Q: What does DFT (PBEsol) give for orthorhombic Fe₄Co in No. 69?
A: The V/N is 11.0 Å³ per atom.

Task: estimate the PBE+D3(BJ) result for tetragonal NaScTe₂ in No. 140 (at 1 GPa).
Answer: V/N 27.9 Å³ per atom

Task: estimate the DFT (PBEsol) result for tetragonal MnHg₂S₃ in No. 119 (+1.5% biaxial strain in the (100) plane, other dimensions held).
Answer: calculated band gap 0.00 eV

Q: What does DFT (PBE) give for a 2D slab of SnSSe?
A: The frequency of the lowest Γ-point optical mode (negative values denote imaginary frequencies) is 128.2 cm^-1.

Q: What does PET-OMAD-S (machine-learned potential) give for Ti4Al2CN in P-3m1 (-1% uniaxial strain along [1-100])?
A: The V/N is 13.2 Å³ per atom.

Experiment gives ZrTiO4 (alloy, Pbcn) a band gap of 3.65 eV (diffuse reflectance at room temperature).
Q: What does GW (G₀W₀@LDA) give for tetragonal ZrTiO₄ (zirconium titanate) in No. 115?
A: The calculated minimum vertical band gap is 3.985 eV.

Q: What does PET-OMat-S (machine-learned potential) give for WTaS4 in P-3m1 (remark: doubtful: it includes the strain energy of another functional's geometry)?
A: The formation energy per atom is -0.90 eV/atom.

Task: estimate the MACE-MPA-0 (machine-learned potential) result for rock-salt SiC in Fm-3m.
Answer: energy relative to the R3m phase 766.0 meV/atom

Task: estimate the DFT-LDA result for rhombohedral LaYAl₂O₆ in No. 155 (remark: doubtful: it includes the strain energy of another functional's geometry).
Answer: formation energy per atom -3.67 eV/atom

Task: estimate the HSE06@PBE result for Na4SrS2F2 in P4/mmm.
Answer: calculated minimum vertical band gap 2.743 eV

Measurements on PbS (Fm-3m) find a volume of 25.91 Å³/atom (150 K, diffraction).
Q: What does DFT (PBE) give for galena (lead monosulfide) in No. 225?
A: The V/N is 27.0 Å³ per atom.

Experimentally, ZnS (F-43m) has a band gap of 3.6 eV (sphalerite).
Q: What does r2SCAN+D3(BJ)-ATM+SOC give for zinc-blende ZnS?
A: The calculated minimum vertical band gap is 2.736 eV.

Q: What does r2SCAN meta-GGA give for Ti3Ag in Pm-3m (+1% biaxial strain in the (001) plane)?
A: The density of states N(E) averaged over approximately E_F ± 0.2 eV is 1.669 states/eV per atom, the average v_F is 1.564 10⁵ m/s and the highest spin magnetic moment among all atomic sites is 0.006 Bohr magnetons.

Task: estimate the MACE-MPA-0 (machine-learned potential) result for orthorhombic TiTaSi₄ in No. 38 (+1% uniaxial strain along [010], other dimensions held).
Answer: strain energy 1.334 meV/atom and longitudinal stress in uniaxial tension (+) or compression (−) 2.930 GPa

Task: estimate the SevenNet-l3i5 (machine-learned potential) result for CoAu2InBi in P3m1.
Answer: V/N 22.9 Å³ per atom

Task: estimate the rVV10 result for hexagonal V₃MoSe₈ in No. 187.
Answer: density of states N(E) averaged over approximately E_F ± 0.4 eV 0.337 states/eV per atom, spin polarization near the Fermi level -18.48 % and highest spin magnetic moment among all atomic sites 0.879 Bohr magnetons

Task: estimate the r2SCAN meta-GGA result for cubic Sr₂MgWO₆ (strontium magnesium tungstate) in No. 225 (+3.6% biaxial strain in the (001) plane, other dimensions held).
Answer: nearest-neighbor distance averaged over all atoms 2.131 Å, minimum first-shell distance around O 1.923 Å and maximum distance from O to its first-shell neighbors 2.154 Å

Task: estimate the PET-OMat-S (machine-learned potential) result for monoclinic HfSi₃O₈ in No. 3 (+0.75% biaxial strain in the (001) plane).
Answer: V/N 9.0 Å³ per atom

Task: estimate the DFT (PBEsol) result for CuPt-ordered InGaSb₂ in No. 160.
Answer: V/N 31.6 Å³ per atom

Q: What does PBE+D3(BJ) give for a 2D slab of InSbTe₃ (+1.6% biaxial strain in its plane) (remark: doubtful)?
A: The E_vac − E_CBM is 4.93 eV.

Q: What does HSE06@PBE give for HfSiO4 in Ima2?
A: The calculated minimum vertical band gap is 6.132 eV.

Q: What does r2SCAN meta-GGA give for In3P2As in Cm?
A: The average electron effective mass is 0.06 mₑ.

Q: What does PBEsol+U give for orthorhombic SrLa in No. 65?
A: The density of states N(E) averaged over approximately E_F ± 0.4 eV is 1.634 states/eV per atom.

Task: estimate the DFT (PBEsol) result for trigonal Cd₂Zn₂S₃Se in No. 156 (-1.5% biaxial strain in the (0001) plane).
Answer: strain energy 3.811 meV/atom and avg. in-plane stress (+ = tension) -1.659 GPa